Calculated properties

Q: What does r2SCAN give for Sr2LaRuO6 in P-1?
A: The volume is 15 Å³/atom.

Q: What does r²SCAN+rVV10 give for FeC6Si2N6 in P-3m1?
A: The lowest optical phonon at the zone centre (negative if imaginary) is 78.47 cm⁻¹.

Task: estimate the r²SCAN+D3(BJ) result for beta-InSe in P63/mmc (+2% biaxial strain in the (0001) plane, other dimensions held) (remark: without LO-TO splitting).
Answer: highest zone-center phonon 220 cm-1
Measurements on unstrained InSe (P63/mmc) find a highest zone-centre phonon of 226.7 cm⁻¹ (single crystal, Raman).

Task: estimate the PBEsol+D3(BJ) result for MgCd3S2Se2 in R3m.
Answer: bulk modulus 60 GPa

Q: What does MACE-MPA-0 (machine-learned potential) give for ZrTaV2O6 in R3?
A: The volume is 12 Å³/atom.

Q: What does PBEsol+SOC give for Pt3PdCo4 in P4mm?
A: The density of states within about 0.2 eV of the Fermi level is 1.029 states/eV per atom, the largest spin moment on one atom is 1.840 μB and the largest orbital moment on one atom, in size is 0.077 μB.

Task: estimate the GFN1-xTB (tight binding) result for TiV5C4 in P4/m.
Answer: shear modulus (Hill average) 60.97 GPa, Young's modulus (Hill average) 163.6 GPa, elastic constant C11 240.8 GPa, elastic constant C12 144.9 GPa, elastic constant C13 123.9 GPa and elastic constant C33 286.8 GPa

Q: What does PET-MAD-S 1.6 (machine-learned potential) give for In2Ga3N5 in R3m (+0.5% uniaxial strain along [11-20])?
A: The volume is 13 Å³/atom.

Q: What does PBEsol give for MoWCu2Rh2 in Imm2?
A: The lowest optical phonon at the zone centre (negative if imaginary) is -68.47 cm⁻¹.

Q: What does HSE03 give for Fe7Si in I4/mmm?
A: The computed band gap is 0.0 eV.

Task: estimate the BLYP result for H4MnAs3NS6 in R3 (+2.25% biaxial strain in the (0001) plane, other dimensions held).
Answer: largest spin moment on one atom 4.475 μB

Task: estimate the HSEsol result for C8H2Cl4O4 in C2/m.
Answer: computed smallest direct gap 4.538 eV

Q: What does HSE06 give for Pd2TeSeS2 in P1 (P1 chemical order, 56% hetero-pairs) (remark: doubtful: it includes the strain energy of another functional's geometry)?
A: The energy relative to the P21 order is 8.135 meV/atom.

Task: estimate the LDA result for W3MoSe8 in P-6m2.
Answer: computed band gap 0.9 eV

Q: What does SOGGA give for Ga5N2PSb2 in R3m?
A: The density of states within about 0.2 eV of the Fermi level is 0.162 states/eV per atom.

Q: What does SevenNet-l3i5 (machine-learned potential) give for La3Mg4Sc in P4/mmm?
A: The shear modulus (Hill average) is 9.95 GPa, the Young's modulus (Hill average) is 27.48 GPa, the elastic constant C11 is 40.73 GPa, the elastic constant C12 is 37.65 GPa, the elastic constant C13 is 35.69 GPa and the elastic constant C33 is 45.24 GPa.

Q: What does DD-RSH-CAM give for LuTeF in P-1 (cell parameters taken from InTeF)?
A: The computed smallest direct gap is 3.503 eV.

Task: estimate the PBEsol result for CV2 in P-3m1 (uniaxial strain ∥ [0001]: +2.4%, transverse dimensions constant).
Answer: density of states within about 0.2 eV of the Fermi level 0.513 states/eV per atom, mean Fermi velocity 2.065 10⁵ m/s, energy relative to the unstrained cell 8.472 meV/atom and uniaxial stress, positive in tension 10.46 GPa

Q: What does evGW0@PBEsol give for Cu4HF3 in Pm-3m?
A: The computed band gap is 0.5 eV.

Q: What does HSE06+D3(BJ) give for Pt3SSe5 in P31m (+0.5% uniaxial strain parallel to [11-20]) (remark: doubtful: it relaxed to a cell whose proportions differ from the given one's by over 8%)?
A: The volume is 19 Å³/atom.

Task: estimate the r2SCAN result for AuIn2 in Pnma (-1% (010) biaxial strain).
Answer: volume 22 Å³/atom
In experiments on unstrained AuIn2 (Fm-3m), the volume is 22.91 Å³/atom (diffraction).

Q: What does LDA give for B2PN in Amm2?
A: The volume is 12 Å³/atom.

Task: estimate the LDA result for Cs2TaOBr5 in I4mm.
Answer: formation energy -2.1 eV/atom

Q: What does PBEsol+DMFT give for BiIn2FeO6 in R3 (remark: not the ground state)?
A: The computed band gap is 3.1 eV.